Q: What does r2SCAN+D3(BJ) give for 3R-molybdenum diselenide (uniaxial [11-20] strain of +0.75%)?
A: The calculated VBM–CBM gap is 0.97 eV.
Measurements on MoSe2 (3-layer polytype, R3m) find an optical gap of 1.51 eV (nanostructure, 2 layers, photoluminescence).

Task: estimate the r²SCAN result for MgAg2SnSe4 (space group P-42m, No. 111) (uniaxial [001] strain of +1.5%).
Answer: average lateral strain -0.625 %

Task: estimate the PBE0 result for RuAsSe (space group P2_1/c, No. 14).
Answer: calculated VBM–CBM gap 1.88 eV

Q: What does r²SCAN give for BeCdHgTe3 (space group Cm, No. 8)?
A: The lattice parameter along the a axis is 14.63 angstrom, the b-axis length is 4.383 angstrom, the c-axis lattice parameter is 6.334 angstrom, the density is 6.388 g/cc, the average nearest-neighbour interatomic distance is 2.582 angstrom and the conventional unit-cell parameter β is 115.6 deg.

Q: What does r²SCAN give for LaCu2Zn2 (space group I4/mmm, No. 139) (+3% (110) biaxial strain, out-of-plane dimension fixed) (remark: without LO-TO splitting)?
A: The maximum zone-center phonon frequency (no LO-TO splitting) is 156 cm-1.

Task: estimate the HSE result for ordered Sc0.5Al0.5N (space group R3m, No. 160) (4 GPa).
Answer: calculated lowest direct bandgap 4.405 eV

Task: estimate the v2-sregTM result for wurtz-kesterite Ag2ZnSiS4 (uniaxial [001] strain of -3%).
Answer: calculated lowest direct bandgap 2.081 eV
In experiments on unstrained Ag2ZnSiS4 (Pc), the optical gap is 3.28 eV.

Q: What does HISS give for Na4Au2PBi (space group Amm2)?
A: The calculated lowest direct bandgap is 0.866 eV, the directionally averaged hole effective mass (harmonic mean) is 0.418 m₀, the isotropic shear modulus μ (Hill approximation) is 14.34 GPa, the Young's modulus E in the Hill approximation is 36.94 GPa, the νH is 0.288 and the aggregate compressional wave velocity VP is 2.803 km/s.

Q: What does vdW-DF3-opt2 give for tungstenite (tungsten disulfide) (space group P6_3/mmc, No. 194) (ε_biax = +0.75% in the (0001) plane)?
A: The average volume per atom is 18.1 A^3/atom.
As measured, unstrained WS2 (P63/mmc) has a volume of 17.68 Å³/atom (diffraction).

Q: What does r²SCAN give for Au5Ag (space group P-62m, No. 189) ([0001]–[11-20] shear strain: +1.5%) (remark: without LO-TO splitting)?
A: The maximum zone-center phonon frequency (no LO-TO splitting) is 144 cm-1.

Task: estimate the GGA-PBEsol result for FePt2Hg (space group P4/mmm, No. 123).
Answer: mean density of states in a window of roughly ±0.2 eV centred on EF 0.593 states/eV per atom, mean Fermi velocity ⟨vF⟩ 5.048 10⁵ m/s, degree of spin polarisation around EF -47.42 %, isotropic shear modulus μ (Hill approximation) 55.55 GPa, Young's modulus E in the Hill approximation 152.0 GPa and elastic tensor component C11 304.0 GPa

Task: estimate the HSE result for K2ThSnSe3S (space group Pm) (remark: doubtful: it includes the strain energy of another functional's geometry).
Answer: ΔH_mix relative to K2ThSnSe4 (P2/m) and K2ThSnS4 (P2/m) -3.610 meV atom⁻¹

Q: What does r2SCAN+D3(BJ) give for KNa2LaI6 (space group R3, No. 146) (remark: without LO-TO splitting)?
A: The maximum zone-center phonon frequency (no LO-TO splitting) is 156 cm-1.

Q: What does HSE give for In2GaAs2Sb (space group P-3m1, No. 164) ([0001]–[1-100] shear strain: +1.12%)?
A: The mean density of states in a window of roughly ±0.2 eV centred on EF is 0.435 states/eV per atom.

Q: What does GGA-PBEsol give for K2RuClBr5 (space group I4mm, No. 107)?
A: The density is 3.970 g/cc, the average nearest-neighbour interatomic distance is 2.677 angstrom, the lattice parameter along the a axis is 7.170 angstrom, the c-axis lattice parameter is 9.994 angstrom and the average K-site bond length (12 nearest neighbors) is 3.569 angstrom.

Task: estimate the r²SCAN result for Zr3Te (space group Pm-3m, No. 221) (in the unit cell of Ti3Te).
Answer: calculated VBM–CBM gap 0.00 eV

Task: estimate the r2SCAN+D3(BJ) result for K3AgO2 (space group Ibam, No. 72).
Answer: mean electronic dielectric constant ε∞ 3.413 and polarization-averaged long-wavelength refractive index 1.848

Task: estimate the GGA-PBEsol result for RhCu2 (space group Fd-3m, No. 227).
Answer: net magnetic moment μ 0.18 μB per atom

Task: estimate the DFT-LDA result for zincblende indium antimonide (space group F-43m, No. 216).
Answer: average volume per atom 33.3 A^3/atom
Experiment gives it a volume of 34.12 Å³/atom (diffraction).

Q: What does HSE give for HfIrCu (space group Cmcm, No. 63) (ε_biax = -1.6% in the (010) plane) (remark: without LO-TO splitting)?
A: The maximum zone-center phonon frequency (no LO-TO splitting) is 249 cm-1.

Q: What does HSE give for Ir2CoNiCu2Al6 (space group I4mm, No. 107)?
A: The formation enthalpy is -0.65 eV atom⁻¹.

Q: What does PET-OMAD-S (machine-learned potential) give for Ca4MgSe5 (space group R-3m)?
A: The isotropic shear modulus μ (Hill approximation) is 32.88 GPa, the Young's modulus E in the Hill approximation is 81.50 GPa, the elastic tensor component C11 is 93.29 GPa, the elastic tensor component C12 is 29.58 GPa, the elastic tensor component C13 is 33.73 GPa and the elastic tensor component C33 is 88.27 GPa.

Q: What does HSE give for KTaO3 (space group Pm-3m)?
A: The calculated VBM–CBM gap is 3.09 eV.
In the lab, it shows a band gap of 3.5 eV (perovskite, approximate).

Q: What does DFT-LDA give for zirconium germanate (space group Cmmm, No. 65)?
A: The bulk modulus B is 234 GPa.
Experimentally, ZrGeO4 (I41/a) has a bulk modulus of 238 GPa.